DFT results

1. rhombohedral RaThF6 (R-3m): r²SCAN+rVV10 average volume per atom 17.8 Å^3/atom
2. orthorhombic TcAlSi (Fdd2): r2SCAN meta-GGA average volume per atom 13.3 Å^3/atom
3. monoclinic Na2PdTe2 (C2/m): r²SCAN+rVV10 average volume per atom 27.4 Å^3/atom
4. magnesium oxide (MgO): r2SCAN meta-GGA average volume per atom 9.3 Å^3/atom; vs experimental value: volume = 9.34 Å³/atom (296 K, diffraction)